DFT results

1. rhombohedral Ba₄GeSeTe₄ [R3m]: MACE-MPA-0 (machine-learned potential) (remark: without LO-TO splitting) highest phonon wavenumber at q = 0 (without LO–TO splitting) 137 cm^-1
2. tetragonal SmPd₂Ga₂ [I4/mmm], +1% biaxial strain in the (110) plane: DFT (LDA) lattice strain Δd/d0 of the (110) planes -0.907 %
3. tetragonal CaCu₂O₂ [I4₁/amd]: DFT-PBE (remark: without LO-TO splitting) highest phonon wavenumber at q = 0 (without LO–TO splitting) 601 cm^-1
4. monoclinic HfO2 [P21/c]: SCAN (remark: doubtful: it includes the strain energy of another functional's geometry) enthalpy of formation -3.92 eV/atom; vs observed: formation enthalpy = -1145 kJ/mol, or -3.955 eV/atom (298 K, Barin thermochemical tables)